Computed values

Ba3LaBiS6 [R-3c, No. 167] | hybrid DFT (HSE06) | ε_inf 5.74 | refraction index 2.40 | birefringence Δn 0.179 | below-bandgap Fresnel reflectance 0.169 | clamped-ion polarisability 46.1 Å³ per formula unit
Bi2S3 [R-3c, No. 167] | hybrid DFT (HSE06) | ε_inf 11.4 | refraction index 3.37 | birefringence Δn 0.030 | below-bandgap Fresnel reflectance 0.294 | clamped-ion polarisability 25.3 Å³ per formula unit; vs expt.: Bi2S3 (orthorhombic, Pnma): electronic permittivity = 10.9
tetragonal TlInSe2 [I4/mcm] | r2SCAN and r2SCAN+rVV10 | ε_inf 8.43 | ε_ion 20.6 | refraction index 2.90 | birefringence Δn 0.151 | below-bandgap Fresnel reflectance 0.238 | clamped-ion polarisability 18.9 Å³ per formula unit; vs expt.: refractive index = 2.99 (at 1150 nm, in the basal plane, Sellmeier fit to earlier ellipsometry data)
Dy2Zn(SO4)2(TeO3)2 [P-1, No. 2] | hybrid DFT (HSE06) | ε_inf 3.16 | refraction index 1.78 | birefringence Δn 0.095 | below-bandgap Fresnel reflectance 0.079 | clamped-ion polarisability 28.5 Å³ per formula unit
AgAlSeS [Cc, No. 9] | hybrid DFT (HSE06) | ε_inf 5.42 | refraction index 2.33 | birefringence Δn 0.073 | below-bandgap Fresnel reflectance 0.159 | clamped-ion polarisability 13.0 Å³ per formula unit
Sc3AlO6 [R-3] | DFT (r2SCAN) | ε_inf 4.01 | ε_ion 9.16 | refraction index 2.00 | birefringence Δn 0.013 | below-bandgap Fresnel reflectance 0.111 | clamped-ion polarisability 13.1 Å³ per formula unit
CaLaCrMoO6 [Pc, No. 7] | r2SCAN+U and HSE06 | ε_inf 5.38 | ε_ion 15.8 | refraction index 2.32 | birefringence Δn 0.081 | below-bandgap Fresnel reflectance 0.158 | clamped-ion polarisability 17.0 Å³ per formula unit
MgZn3S4 [P-43m] | DFT (r2SCAN) | ε_inf 4.97 | ε_ion 3.01 | refraction index 2.23 | birefringence Δn 0.000 | below-bandgap Fresnel reflectance 0.145 | clamped-ion polarisability 22.1 Å³ per formula unit
BaCa6O(PO4)4 [R-3m, No. 166] | hybrid DFT (HSE06) | ε_inf 2.79 | refraction index 1.67 | birefringence Δn 0.003 | below-bandgap Fresnel reflectance 0.063 | clamped-ion polarisability 32.5 Å³ per formula unit
SnGe(PO4)2 [C2/m] | hybrid DFT (HSE06) | ε_inf 3.30 | refraction index 1.82 | birefringence Δn 0.054 | below-bandgap Fresnel reflectance 0.084 | clamped-ion polarisability 15.2 Å³ per formula unit
Dy2O2S [P-3m1, No. 164] | DFT (r2SCAN) | ε_inf 4.78 | ε_ion 8.20 | refraction index 2.19 | birefringence Δn 0.009 | below-bandgap Fresnel reflectance 0.138 | clamped-ion polarisability 10.9 Å³ per formula unit
BaNbF6 [C2/m] | hybrid DFT (HSE06) | ε_inf 2.37 | refraction index 1.54 | birefringence Δn 0.035 | below-bandgap Fresnel reflectance 0.045 | clamped-ion polarisability 9.11 Å³ per formula unit
NdVO4 [I41/amd, No. 141] | DFT (r2SCAN) | ε_inf 3.91 | ε_ion 6.66 | refraction index 1.98 | birefringence Δn 0.202 | below-bandgap Fresnel reflectance 0.108 | clamped-ion polarisability 10.3 Å³ per formula unit
Sr3Te2S [P-3m1, No. 164] | hybrid DFT (HSE06) | ε_inf 5.03 | refraction index 2.24 | birefringence Δn 0.014 | below-bandgap Fresnel reflectance 0.147 | clamped-ion polarisability 27.5 Å³ per formula unit
CuHgSeCl [Pbam, No. 55] | DFT (r2SCAN) | ε_inf 7.07 | ε_ion 6.37 | refraction index 2.66 | birefringence Δn 0.337 | below-bandgap Fresnel reflectance 0.206 | clamped-ion polarisability 15.4 Å³ per formula unit
Nowotny–Juza LiZnN | DFT (r2SCAN) | ε_inf 6.44 | ε_ion 8.13 | refraction index 2.54 | birefringence Δn 0.000 | below-bandgap Fresnel reflectance 0.189 | clamped-ion polarisability 4.42 Å³ per formula unit
Bi2InCrO6 [P21/c] | hybrid DFT (HSE06) | ε_inf 5.92 | refraction index 2.43 | birefringence Δn 0.044 | below-bandgap Fresnel reflectance 0.174 | clamped-ion polarisability 18.8 Å³ per formula unit
La2CoScO6 [Fm-3m, No. 225] | hybrid DFT (HSE06) | ε_inf 5.12 | refraction index 2.26 | birefringence Δn 0.000 | below-bandgap Fresnel reflectance 0.150 | clamped-ion polarisability 16.4 Å³ per formula unit
Cd4Te2SeS [I-42m, No. 121] | r2SCAN and r2SCAN+rVV10 | ε_inf 6.89 | ε_ion 3.40 | refraction index 2.63 | birefringence Δn 0.006 | below-bandgap Fresnel reflectance 0.201 | clamped-ion polarisability 38.5 Å³ per formula unit
La2NTeF [I-4m2, No. 119] | hybrid DFT (HSE06) | ε_inf 6.62 | refraction index 2.57 | birefringence Δn 0.143 | below-bandgap Fresnel reflectance 0.194 | clamped-ion polarisability 17.8 Å³ per formula unit
Ba2CaGa2As4 [C2/m, No. 12] | hybrid DFT (HSE06) | ε_inf 10.3 | refraction index 3.20 | birefringence Δn 0.333 | below-bandgap Fresnel reflectance 0.275 | clamped-ion polarisability 43.3 Å³ per formula unit
Sr3Ta6Si4O26 [P-62m] | DFT (r2SCAN) | ε_inf 3.77 | ε_ion 40.2 | refraction index 1.94 | birefringence Δn 0.158 | below-bandgap Fresnel reflectance 0.102 | clamped-ion polarisability 60.4 Å³ per formula unit
MgRuF6 [P-31c, No. 163] | r2SCAN and HSE06 | ε_inf 2.43 | ε_ion 2.76 | refraction index 1.56 | birefringence Δn 0.015 | below-bandgap Fresnel reflectance 0.048 | clamped-ion polarisability 7.47 Å³ per formula unit
WMoS4 [P-3m1, No. 164] | hybrid DFT (HSE06) | ε_inf 10.8 | refraction index 3.28 | birefringence Δn 1.377 | below-bandgap Fresnel reflectance 0.284 | clamped-ion polarisability 19.8 Å³ per formula unit